DFT results

ordered Ga₀.₅Al₀.₅As₀.₅Sb₀.₅ [P3m1, No. 156], uniaxially strained by +2.4% along [11̄00] by PET-MAD-S 1.6 (machine-learned potential) → atomic volume 26.5 A^3/atom
ordered Cs₀.₅Rb₀.₅BiF₄ [P2/m, No. 10], +1% (010) biaxial strain by PBE0@PBE (remark: doubtful: the k-points may have missed a band edge, or a crossing of bands) → calculated band gap 6.80 eV
Li₂Co₃TaO₈ [R3̄m, No. 166] by MACE-MPA-0 (machine-learned potential) → C44 37.53 GPa
TiWO₅ [Pmm2, No. 25], uniaxially strained by +1.6% along [010] by r²SCAN → strain energy per atom 2.187 meV per atom, uniaxial tensile stress (negative in compression) 3.588 GPa
calcium zirconate (CaZrO₃) [Cm, No. 8] by r²SCAN → lattice parameter a 14.09 Å, b 3.354 Å, lattice constant c 8.455 Å, crystallographic density D_x 4.551 g/cm3, mean distance to the closest neighbouring atom 2.093 Å, angle between the a and c axes of the conventional cell 100.7 deg [experiment: CaZrO3 (perovskite type, Pnma): density 4.621 g/cm³ (X-ray cell volume)]
HfZrN2 [P4/mmm], P4/mmm order with 22% unlike pairs by PBEsol → atomic volume 11.6 A^3/atom
Ge [P43212] by PBE → lattice parameter a 6.017 Å, lattice constant c 7.165 Å, crystallographic density D_x 5.579 g/cm3, mean distance to the closest neighbouring atom 2.521 Å, shortest Ge–X distance (X in the first shell) 2.521 Å, longest Ge bond length in the first coordination shell 2.552 Å [experiment: a = 5.933, c = 6.98 Å (ST12 tetragonal (Ge-III), powder XRD), density 5880 kg/m³, or 5.88 g/cm³ (γ, tP12, metastable, decompressed from high pressure)]
Au₅Bi [R32, No. 155], uniaxially strained by -0.8% along [11̄00] by PBE → lattice parameter a 5.458 Å, lattice constant c 13.89 Å, crystallographic density D_x 16.46 g/cm3, mean distance to the closest neighbouring atom 2.902 Å, shortest Au–X distance (X in the first shell) 2.881 Å, longest Au bond length in the first coordination shell 3.337 Å